Simulation summary

Task: estimate the r2SCAN result for spinel ZnV<sub>2</sub>O<sub>4</sub> (remark: not the ground state).
Answer: volume per atom 10.5 Å³/atom
Experiment gives ZnV2O4 (Fd-3m) a volume of 10.62 Å³/atom (diffraction).